According to r2SCAN, MgVSi2O6 in #15 has a volume of 10.3 Å³/atom.

At the r2SCAN level, Pt2Pb2Te in P63mc shows a volume of 24.3 Å³/atom.

At the vdW-DF-cx level, V2Mo3Te10 in #12 shows a volume of 24.2 Å³/atom.

At the r2SCAN level, Hf8In4N5 in #164 shows a volume of 16.0 Å³/atom.

According to r2SCAN+rVV10, Ba2H3(BH4) in #156 has a volume of 12.8 Å³/atom.

At the r2SCAN+rVV10 level, CsZnAlF6 in #74 shows a volume of 14.2 Å³/atom.

According to r2SCAN, Li9Hf27N32 in #166 has a volume of 11.0 Å³/atom.

According to r2SCAN+rVV10, Mo2Te3 in #12 has a volume of 25.1 Å³/atom.

According to r2SCAN, Nb2Be17 in #12 has a volume of 9.0 Å³/atom.

According to r2SCAN, ScMg3 in #217 has a volume of 23.1 Å³/atom.

At the r2SCAN level, Y8O10(O2)F2 in #2 shows a volume of 14.0 Å³/atom.

At the HSE06 level, digallium trisulfide (Ga2S3) in #44 shows a volume of 22.3 Å³/atom. Measurements on Ga2S3 (Cc) find a volume of 21.34 Å³/atom (294 K, diffraction).

According to r2SCAN, Zr12Au4C9Bi6 in #162 has a volume of 18.6 Å³/atom.

According to r2SCAN+rVV10, ThOs2Si in #63 has a volume of 18.9 Å³/atom.

At the PBEsol level, Sc3Ni6Si2 in #229 shows a volume of 13.4 Å³/atom.

According to HSE06+D3, AgGaS2 in Pna21 has a volume of 20.9 Å³/atom. In the lab, AgGaS2 (I-42d) shows a volume of 21.30 Å³/atom (diffraction).

At the revTPSS level, Y5Si3 in #193 shows a volume of 24.3 Å³/atom.

According to r2SCAN, Ta2Co5Ir in P4/mmm has a volume of 12.5 Å³/atom.

At the r2SCAN level, stishovite (silicon(IV) oxide) shows a volume of 7.8 Å³/atom. As measured, SiO2 (P42/mnm) has a volume of 7.77 Å³/atom (300 K, diffraction).

According to r2SCAN, CeHf3O8 in #2 has a volume of 12.2 Å³/atom.

According to r2SCAN+U, Ca2Co3O8 in P2/c has a volume of 11.1 Å³/atom.

According to r2SCAN+rVV10, Ba2HfSnS6 in #14 has a volume of 24.3 Å³/atom.

According to r2SCAN+U, nickel(III) fluoride (NiF3) in #148 has a volume of 10.7 Å³/atom.

At the HSE06+D3 level, TlDySe2 in #166 shows a volume of 27.4 Å³/atom.

At the r2SCAN level, CsScS2 in C2/c shows a volume of 32.6 Å³/atom.

At the r2SCAN level, Mo2PdB2 in #59 shows a volume of 11.2 Å³/atom.

At the r2SCAN level, Zn2Ti3O8 in Pc shows a volume of 10.3 Å³/atom.

At the r2SCAN level, Ti5PtB8 in #187 shows a volume of 9.6 Å³/atom.

At the r2SCAN+rVV10 level, Ba12Mg2ZrAs8Se4 in #3 shows a volume of 34.1 Å³/atom.

According to r2SCAN+rVV10, Sc3TaC3 in I4132 has a volume of 13.8 Å³/atom.

According to r2SCAN, CoNi2PtSi8 in #123 has a volume of 13.5 Å³/atom.

According to r2SCAN, Cs2CaSiO4 in #29 has a volume of 19.5 Å³/atom.